First-principles data

LiCu2Si (Fm-3m) by PET-OMAD-S (machine-learned potential) => longitudinal wave velocity of the polycrystalline aggregate 5.457 km/s, transverse sound velocity vt of the polycrystalline aggregate 2.915 km/s, ΘD (elastic) 430.0 K
FeMn2Pt2Ni4 (Immm) by MACE-MPA-0 (machine-learned potential) (remark: not the ground state) => bulk elastic modulus 172 GPa
InAl2Co6Zr3 (Immm, #71) by DFT-HSE06 => theoretical energy gap 0.00 eV
ReMoTiS6 (Cm, #8), at 1.5 GPa by r²SCAN+rVV10 => density of electronic states g(E) within roughly 0.2 eV on either side of the Fermi level 0.174 states/eV per atom
ordered Ga0.8Al0.2N (R3m, #160) by PET-MAD-S 1.6+D3(BJ) (machine-learned potential) => second-order elastic constant C44 99.12 GPa, ν_VRH 0.254, Vickers hardness (empirical model) 17.43 GPa, longitudinal wave velocity of the polycrystalline aggregate 7.887 km/s, transverse sound velocity vt of the polycrystalline aggregate 4.528 km/s, ΘD (elastic) 671.5 K
Pt2Sc2LaMg (C2/m, #12) by DFT-PBEsol => a 8.133 Å, b 4.712 Å, c-axis length 6.645 Å, crystal density 8.390 g/cm³, mean nearest-neighbor separation 2.801 Å, avg. distance from La to its 14 NNs 3.366 Å
SrAg4In (F-43m) by DFT-PBEsol => isotropically averaged Drude plasma energy 5.003 eV, direction-averaged resistivity scaling figure of merit (ρ0λ) 13.55 10⁻¹⁶ Ω m², ν_VRH 0.339, longitudinal wave velocity of the polycrystalline aggregate 3.618 km/s, transverse sound velocity vt of the polycrystalline aggregate 1.787 km/s, ΘD (elastic) 217.6 K
Ba3SiSe2S2O (Cm, #8) by DFT-r2SCAN => formation energy from the elements -2.12 eV/atom
TaRbSI4 (C2, #5) by DFT (LDA) => theoretical energy gap 1.05 eV
Fe3YLa2Si6 (C2/m, #12) by DFT (LDA) => density of electronic states g(E) within roughly 0.4 eV on either side of the Fermi level 0.752 states/eV per atom
IrRu4Ti3 (R-3m, #166) by DFT-PBEsol (remark: without LO-TO splitting) => highest-frequency Γ mode without LO–TO splitting 303 cm⁻¹
Cu2InGaTe4 (I-42m), +0.5% biaxial strain in the (001) plane by DFT-HSE06 => theoretical minimum direct band gap 0.793 eV, energy difference ΔE with respect to the unstrained lattice 0.306 meV atom⁻¹, average in-plane normal stress (+ tensile, − compressive) 0.331 GPa [experiment: Cu2InGaTe4 (alloy, I-42d): band gap 1.27 eV (film, optical absorption)]
Rh2ZrSc (Fm-3m, #225) by SG4 => mean atomic volume 16.8 Å³ per atom
HgSbP (Cm, #8), -1.6% uniaxial strain along [010] by DFT (LDA) => theoretical energy gap 0.00 eV
Ta2ZnAl (I4/mmm), on the lattice of Ta2AuAl by DFT-HSE06 => density of electronic states g(E) within roughly 0.2 eV on either side of the Fermi level 0.384 states/eV per atom
PdTaSi (P-62m, #189) by DFT-PBEsol => theoretical energy gap 0.00 eV
L12 Ru3Nb, +2% uniaxial strain along [001] by PET-OMAD-S (machine-learned potential) => lowest ω_opt(Γ) (< 0 if imaginary) 142.4 cm⁻¹
RbGaBrCl2 (P1) by r²SCAN+D3(BJ)-ATM => average ε∞ 2.635, directionally averaged long-wavelength refractive index 1.623
LaCd2 (P6/mmm) by rSCAN => density of electronic states g(E) within roughly 0.4 eV on either side of the Fermi level 0.728 states/eV per atom
KNa2SbSe3S (Cm) by DFT-PBEsol => formation energy from the elements -0.77 eV/atom
YLaO4 (Cm, #8) by BLYP (remark: doubtful) => me* 1.61 m₀
GaAu2Mn (Fm-3m, #225) by DFT-r2SCAN (remark: without LO-TO splitting) => highest-frequency Γ mode without LO–TO splitting 164 cm⁻¹
ZrVW4 (F-43m) by DFT (LDA) => density of electronic states g(E) within roughly 0.2 eV on either side of the Fermi level 0.681 states/eV per atom
SbRh3 (Pm-3m, #221), -2.4% biaxial strain in the (001) plane by DFT-PBEsol => density of electronic states g(E) within roughly 0.2 eV on either side of the Fermi level 0.576 states/eV per atom, mean Fermi velocity ⟨vF⟩ 3.432 10⁵ m/s, energy difference ΔE with respect to the unstrained lattice 20.10 meV atom⁻¹, average in-plane normal stress (+ tensile, − compressive) -9.241 GPa
TaMoW2 (Fm-3m) by DFT-PBEsol => bulk elastic modulus 285 GPa
Ti2ZrHf3N6 (P-6m2, #187) by MACE-MPA-0 (machine-learned potential) => lowest ω_opt(Γ) (< 0 if imaginary) 67.98 cm⁻¹
NiSe2 (P-3m1), +2.4% biaxial strain in the (0001) plane by vdW-DF-cx => lowest ω_opt(Γ) (< 0 if imaginary) 116.2 cm⁻¹
MgZnNa2F6 (Fm-3m) by DFT (LDA) => formation energy from the elements -2.99 eV/atom
SnZrFeLiO6 (R3, #146) by DFT-HSE06 (remark: not the ground state) => mean atomic volume 11.3 Å³ per atom
Zn6CuMn (P4/mmm, #123), -2% biaxial strain in the (001) plane by DFT-HSE06 => mean atomic volume 14.4 Å³ per atom
Sr2Sb2O2S3 (C2/m, #12), +2.4% biaxial strain in the (001) plane by DFT-r2SCAN => theoretical energy gap 1.27 eV [experiment: unstrained Sr2Sb2O2S3 (P21/c): band gap 2.44 eV (powder, diffuse reflectance)]
ordered In0.25Ga0.5Al0.25Sb (Amm2, #38), -3% biaxial strain in the (100) plane, other dimensions held by DFT-PBEsol => theoretical energy gap 0.22 eV